- (110) orthorhombic distrontium germanide surface in Pnma, film 8.8 angstroms in thickness: MACE-MPA-0+D3(BJ) (machine-learned potential) E$_{surf}$ 0.70 J/m²
- NbAs in I41md: SevenNet-0 (machine-learned potential) volume 18.0 Å3/atom [experiment: volume 17.39 Å³/atom (diffraction)]
- AuInSn2, (110) film, about 7 Å thick (on the ordered crystal's own axes): WC (remark: doubtful) DOS near E$_{F}$ (about ±0.2 eV) 0.484 states/eV per atom
- PdAuSn8 in C222: RPBE (remark: doubtful: it includes the strain energy of another functional's geometry) formation energy -0.12 eV per atom
- (11$\bar{2}$0) InGaAsSb surface in P3m1, film 6.4 angstroms in thickness: PBEsol (remark: doubtful: it includes the strain energy of another functional's geometry) E$_{surf}$ 0.38 J/m²
- Ag3AuCd4Sb4 in P-43m: PBE volume 24.9 Å3/atom
- (001) scheelite-type zirconium germanate surface, film 10.5 angstroms in thickness: MACE-MPA-0 (machine-learned potential) E$_{surf}$ 0.89 J/m²
- SnCuO$_{2}$ in P4mm, nanosheet, 1L: r²SCAN (remark: doubtful) DOS near E$_{F}$ (about ±0.2 eV) 0.235 states/eV per atom
- Mo$_{3}$WS$_{8}$, nanosheet: revPBE IP 5.68 eV
- (10$\bar{1}$0) Nb$_{2}$N$_{3}$ surface in P$\bar{3}$m1, film 7.8 angstroms in thickness: r²SCAN DOS near E$_{F}$ (about ±0.2 eV) 0.222 states/eV per atom
- Ta$_{3}$MoS$_{8}$, nanosheet: PBEsol work function φ 5.99 eV
- (001) hafnium diselenide surface in P2$_{1}$/c, film 12.9 angstroms in thickness: PBEsol average nearest-neighbor distance ⟨d$_{NN}$⟩ 2.578 Å, film thickness t from the outermost nuclear positions 12.31 Å, minimum nearest-neighbour distance 2.452 Å
- Hf3Ge2 in P4/mbm, (100) surface, 7.1 Å film: rVV10 DOS near E$_{F}$ (about ±0.2 eV) 1.088 states/eV per atom
- BiSbSe$_{3}$ in R3m, nanosheet, thickness of 2 layers: PET-OMat-S+D3(BJ) (machine-learned potential) cleaving energy 0.37 J/m²
- molybdenum disulfide, substitutional Re impurity at the Mo site (ReMo) in a sheet, 14.3% Re doping: PBEsol work function φ 4.06 eV
- (110) chalcopyrite copper indium telluride surface, film 8.7 angstroms in thickness: PBEsol E$_{surf}$ 0.37 J/m²
- (100) MnP-type cobalt monophosphide surface, film 12.5 angstroms in thickness: r²SCAN average nearest-neighbor distance ⟨d$_{NN}$⟩ 2.170 Å, film thickness t from the outermost nuclear positions 11.83 Å, minimum nearest-neighbour distance 2.125 Å
- WMoS$_{2}$Se$_{2}$ in P3m1, neutral W antisite on the Mo site (WMo), 24 atoms per supercell: PBEsol calculated widest band gap in the vicinity of the Fermi level 0.708 eV, calculated energy gap between occupied and unoccupied states 0.708 eV [experiment: WMoS2Se2 (alloy, P63/mmc): optical gap 1.74 eV (nanostructure, UV-Vis absorbance)]
- (001) Ni$_{3}$In$_{2}$Bi$_{2}$ surface in C2/m, film 15.4 angstroms in thickness: PBEsol work function φ 4.25 eV
- TiSSe in P3m1, sheet, 3 layers: PBE+D3(BJ) cleaving energy 0.56 J/m²
- HfPtS$_{4}$ in P2/m: PBE+D3(BJ) volume 19.8 Å3/atom
- cubic zirconium nitride: rVV10 (remark: doubtful: it includes the strain energy of another functional's geometry) formation energy -1.78 eV per atom [experiment: formation enthalpy -87 kcal/mol (298 K)]
- Sc3In2N5 in R-3m, S substituting for N (next to 3 In and 3 Sc), 20% S: PBEsol a 3.280 Å, c-axis lattice parameter 41.52 Å, mean distance between the dopant and its 6 nearest neighbours 2.630 Å, relative change in volume per atom 10.45 %
- (111) germanium surface, hydrogen-terminated film, 10.0 Å thick: r²SCAN (remark: doubtful: it includes the strain energy of another functional's geometry) surface energy referenced to the bulk and molecular H$_{2}$ 0.289 J/m²
- Zr3Si3N8 in R3, neutral N vacancy (next to 3 Si), 28-atom cell: PBEsol calculated widest band gap in the vicinity of the Fermi level 1.140 eV, calculated energy gap between occupied and unoccupied states 0.000 eV
- (110) SiGe surface in Imm2, hydrogen-terminated film, 6.9 Å thick: r²SCAN IP 4.73 eV
- (11$\bar{2}$0) Hf$_{3}$ZrN$_{4}$ surface in R$\bar{3}$m, film 8.0 angstroms in thickness: PET-MAD-S 1.6 (machine-learned potential) E$_{surf}$ 2.82 J/m²
- BiSc$_{3}$Se$_{2}$Te$_{3}$S, nanosheet: PBE formation energy -1.17 eV per atom
- lanthanum zirconate in Fd$\bar{3}$m: MACE-MPA-0 (machine-learned potential) volume 14.7 Å3/atom [experiment: volume 14.26 Å³/atom (diffraction)]
- SiGeN$_{2}$O in P2$_{1}$: PBE formation energy -1.08 eV per atom
- FeCo$_{3}$, thin film exposing the (001) face, around 8 Å thick, {111} surface in the parent cubic setting, substitutional Al on the outermost Fe sites: vdW-DF-cx magnetic moment 0.96 Bohr magnetons per atom
- LiGaSiO4 in C2/m, neutral O vacancy (4-fold site), 28-atom cell, from the pure elements: LDA (remark: doubtful: it includes the strain energy of another functional's geometry) formation energy 5.81 eV